Calculated properties

* CdMgS3Zn (space group P3m1): DFT-PBE static dielectric constant ε0 9
* Li2NbO6Ta (space group Amm2): DFT-PBEsol static dielectric constant ε0 9
* AlGaN5Sc3 (space group Imm2), +1.5% isotropic strain within the (010) plane: DFT-r2SCAN static dielectric constant ε0 76
* 2H-SiC (space group P63mc), started as wurtzite: DFT-PBEsol static dielectric constant ε0 11; vs expt.: SiC (phase not stated): static permittivity = 10.1 (298 K)
* Hf2TiSiO8 (space group I-4m2), +2.4% shear strain between [110] and [001]: DFT-PBEsol static dielectric constant ε0 17
* Si2N2O (space group Cmc21), at 15 GPa: DFT-PBE static dielectric constant ε0 6; vs expt.: Si2N2O (Cmc21) at ambient pressure: static permittivity = 6.17 (dielectric measurement at 1 MHz)
* O2Ti (anatase): DFT-PBE static dielectric constant ε0 59; vs expt.: static permittivity = 31 (anatase, average over directions)
* BrKLaN (space group R3m): DFT-PBEsol static dielectric constant ε0 13
* elpasolite AgCl6Cs2Sb: DFT-PBEsol static dielectric constant ε0 13
* hexagonal La2O3 (space group P-3m1), (0001)-plane biaxial strain: +1%, cell clamped out of plane: DFT-PBE static dielectric constant ε0 36; vs expt.: unstrained La2O3 (P-3m1): static permittivity = 30 (approximate value)
* CdMg3O4 (space group Pm-3m): DFT-PBEsol static dielectric constant ε0 18
* smithsonite (ZnCO3) (space group R-3c): DFT-PBEsol static dielectric constant ε0 10; vs expt.: static permittivity = 9.58 (powder, coaxial line at 900 MHz)